First-principles data

Measurements on AlN (wurtzite, P63mc) find an electron affinity of 1.9 eV (298 K). According to DFT-HSE06, the (10-10) face of aluminum nitride (AlN) (10.8 Å thick film) has an EA of 2.65 eV.
According to DFT-PBE, La₄S₅O(010) in #8 (6.4 Å thick film) has an EA of 2.45 eV.
According to DFT-r2SCAN, a sheet of Ga3Te2Se has an EA of 3.39 eV.
At the DFT-PBEsol level, the (100) face of protactinium antimonide (PaSb₂) in #129 (8.6 Å thick film) shows an EA of 4.26 eV.
At the DFT-PBEsol level, the (100) face of magnesium zinc oxide (Mg₅Zn₂O₇) in #12 (9.4 Å thick film) shows an EA of 2.63 eV.
According to PBE+D3(BJ), a two-dimensional structure of CdSbSe₃ in #12 (1 monolayer) has an EA of 4.81 eV.
According to HSE06@PBE, the (110) surface of thortveitite-type Cd2As2O7 in C2/m (5.6 Å film) has an EA of 5.20 eV.
According to DFT-PBE, the (110) surface of fluorite-type SrCl2 in Fm-3m (22.0 Å film) has an EA of 1.14 eV.
As measured, GaN (P63mc) has an electron affinity of 4.1 eV. According to HSE06@PBE, zinc-blende GaN(110) (6.4 Å thick film) has an EA of 3.85 eV.
According to TPSS, ferroelectric LiTaO₃(11-20) in #161 (10.4 Å thick film) has an EA of 3.11 eV.
According to PBE+D3, a (001) film of SiO2 (about 9 Å thick, with Te for the outermost O) has an EA of 4.05 eV.
At the PW91 level, the (100) face of scandium gallium nitride (Sc₃Ga₂N₅) in #12 (13.5 Å thick film) shows an EA of 3.22 eV.
According to rSCAN, the (11-20) surface of α-LiAlO2 in R-3m (8.4 Å film) has an EA of 2.05 eV.
At the revPBE+D3 level, the (11-20) surface of Zn2PI in P3m1 (8.1 Å film) shows an EA of 3.23 eV.
At the DFT (LDA) level, B₃N₂As(100) in #44 (8.6 Å thick film) shows an EA of 4.43 eV.
Measurements on the (110) surface of InP (F-43m) find an electron affinity of 4.4 eV ((110) face, derived from the photoelectric threshold). At the vdW-DF2 level, the (110) surface of zinc-blende InP in F-43m (12.5 Å film) shows an EA of 4.23 eV.